Calculated properties

Experiment gives undoped BaO3Zr (cubic perovskite, Pm-3m) a band gap of 5.3 eV. A Bi substitutional on Ba in cubic perovskite BaO3Zr (1 in 8) was studied in DD-RSH-CAM (remark: doubtful: the run may have ended in a false, metastable or unconverged electronic or spin state), where its theoretical largest spacing between adjacent energy levels near the Fermi level equals 5.517 eV, its theoretical highest occupied to lowest unoccupied eigenvalue gap equals 0.000 eV, its total magnetization of the cell equals 0.250 μ_B and its largest local spin magnetic moment μ_spin equals 0.059 μ_B.

Experimentally, GaLiO6Si2 (C2/c) has a = 9.593, b = 8.584, c = 5.284 Å (powder, 295 K, X-ray diffraction, on the paper's own axes). Within HSE06, GaLiO6Si2 clinopyroxene (C2/c) is found to have a lattice parameter along the a axis of 9.593 Å, a b-axis length of 8.630 Å, a c of 5.276 Å, a mass density of 3.718 g cm⁻³, a mean nearest-neighbor separation of 1.683 Å and a conventional-cell β of 110.6 degrees.

Within r2SCAN, the (100) surface of TlNiO3 (Pnma) (8.0 Å film) is found to have an electronic DOS in a window of about ±0.2 eV centered on the Fermi energy of 0.122 states/eV per atom, a near-E_F spin polarization of 97.04 % and a largest local spin magnetic moment μ_spin of 0.937 μ_B.

A Bi substitutional on Sn in C6Si5Sn (P-4m2) (1 in 4) was studied in r2SCAN, where its substitution energy E_sub equals 3.4 eV.

Within LDA, Mo2O9Zn3 (P21/m) (remark: doubtful: it includes the strain energy of another functional's geometry) is found to have a formation energy per atom of -2.1 eV atom⁻¹.

Within PBEsol, SSeSr6Te4 (C2/m) (remark: doubtful) is found to have an electron effective mass of 0.37 mₑ.

A Zr substitutional on Ta in Ba3NaO6Ta (R-3c) (1 in 4) was studied in r2SCAN, where its lattice parameter along the a axis equals 10.33 Å, its c equals 11.98 Å, its mean dopant–neighbour distance over the 6 closest atoms equals 2.119 Å and its ΔV_atom/V_atom equals 0.968 %.

Co2NiPd11Sb2 (I4/mmm) was studied in PBEsol, where its magnetization M equals 0.4 Bohr magnetons per atom.

Cs4Pb4I9Br3 (Pm) was studied in PET-MAD-S 1.6 (machine-learned potential), where its Hill shear modulus equals 6.15 GPa, its VRH Young's modulus equals 16.01 GPa, its max. Γ phonon freq. (computed cell) equals 122.6 1/cm, its mixing enthalpy with respect to Pnma CsPbBr3 and Pnma CsPbI3 equals 6.866 meV/atom, its Hill-averaged Poisson ratio equals 0.301 and its isotropic aggregate V_P equals 2.052 km/s.

Within HSE06, a (0001)-oriented MnNi3 surface (R-3m) (4.0 Å film) is found to have an electronic DOS in a window of about ±0.2 eV centered on the Fermi energy of 0.349 states/eV per atom, a near-E_F spin polarization of -11.62 % and a largest local spin magnetic moment μ_spin of 4.098 μ_B.

Within PET-MAD-S 1.6 (machine-learned potential), BrF2K3 (Immm) is found to have a mean atomic volume of 25 A^3/atom.

A neutral Sr vacancy in Bi2SrZn (I4/mmm) (32-atom cell) was studied in r2SCAN, where its mean outward relaxation of the nearest neighbours around the defect equals -0.055 Å and its maximum displacement of a host atom from its unrelaxed position equals 0.181 Å.

The (10-11) surface of Ti2Cr2C3 (R-3m) (12.7 Å film) was studied in r2SCAN (remark: doubtful), where its WF equals 4.2 eV.

Within HISS, a (100)-oriented Co5Ir4 surface (I4/mmm) (7.7 Å film) is found to have an electronic DOS in a window of about ±0.2 eV centered on the Fermi energy of 0.333 states/eV per atom, a near-E_F spin polarization of 14.01 % and a largest local spin magnetic moment μ_spin of 2.325 μ_B.

Within HSE06, a C substitutional on Ge (site 1 of 2) in ordered Ge0.1875Si0.8125 (P1) (1 in 6) is found to have a theoretical largest spacing between adjacent energy levels near the Fermi level of 1.019 eV and a theoretical highest occupied to lowest unoccupied eigenvalue gap of 1.019 eV.

BCo2HfSi (I4mm) was studied in HISS, where its electronic DOS in a window of about ±0.4 eV centered on the Fermi energy equals 0.225 states/eV per atom.

a (010)-oriented As3Ga5NP surface (Cm) (3.8 Å film) was studied in WC, where its ionization potential equals 5.5 eV.

The (100) surface of Co3Pt4Ni (I4/mmm) (3.8 Å film) was studied in HSE06 (remark: doubtful: it includes the strain energy of another functional's geometry), where its surface energy per unit area equals 1.9 J/m2.

Within PBEsol, a (10-11)-oriented Pt4Rh surface (R-3m) (9.5 Å film) is found to have a WF of 5.6 eV.

A Pb substitutional on Ge in orthorhombic CuGeO3 (Pmma) (1 in 8) was studied in r2SCAN+D3(BJ) (remark: not the ground state; doubtful), where its total magnetization of the cell equals 8 μ_B.

A neutral F interstitial in As5In7Sb2 (Cm) (42-atom cell, from the pure elements) was studied in r2SCAN+SOC (remark: doubtful: it includes the strain energy of another functional's geometry), where its energy of formation equals -2.5 eV.

A Hg substitutional on In (site 2 of 2) in ordered In0.75Al0.25Sb (I-42m) (1 in 12) was studied in r2SCAN, where its lattice parameter along the a axis equals 6.432 Å, its c equals 12.97 Å, its mean dopant–neighbour distance over the 4 closest atoms equals 2.803 Å and its ΔV_atom/V_atom equals -0.280 %.

Within r2SCAN, a Sb substitutional on Te in MnTe4Zn3 (P-42m) (1 in 16) is found to have a largest local spin magnetic moment μ_spin of 4.295 μ_B.

A Pb substitutional on In in InPd6Sb (P-6m2) (1 in 6) was studied in HSEsol, where its electronic DOS in a window of about ±0.4 eV centered on the Fermi energy equals 0.291 states/eV per atom.

Experimentally, O2Sn (tetragonal, P42/mnm) has a formation enthalpy of -580.7 kJ/mol (298 K). O2Sn (C2/m) was studied in GAM, where its formation energy per atom equals -1.5 eV atom⁻¹.

A Cl substitutional on B in B2GaMg2Rh5 (P4/mbm) (1 in 8) was studied in r2SCAN, where its electronic DOS in a window of about ±0.4 eV centered on the Fermi energy equals 0.287 states/eV per atom.

Neutral Pt on the Si site (5-fold site) in Pt4Si3Sr2 (C2) (36-atom cell, from the pure elements) was studied in HSE06 (remark: doubtful: it includes the strain energy of another functional's geometry), where its energy of formation equals 0.5 eV.

Within TM, a neutral Co-on-Ta antisite in TaNbRu4Co2 (Pmm2) (32-atom cell) is found to have an electronic DOS in a window of about ±0.4 eV centered on the Fermi energy of 1.122 states/eV per atom, a near-E_F spin polarization of -9.89 %, a total magnetization of the cell of 6.48 μ_B and a largest local spin magnetic moment μ_spin of 1.523 μ_B.

Bi2Sb2S2Te3Se (Cm) was studied in HSE06@PBE, where its theoretical bandgap equals 0.9 eV.

Within MS1, a Ge substitutional on S in InS (Pnnm) (1 in 16) (remark: doubtful: it includes the strain energy of another functional's geometry) is found to have a substitution energy E_sub of 2.4 eV.

The (100) surface of Y2RhSi2 (P4/mbm) (6.5 Å film) was studied in r2SCAN, where its surface energy per unit area equals 1.6 J/m2.

Bi2InTi5 (I4/mcm) was studied in LDA, where its theoretical bandgap equals 0.0 eV.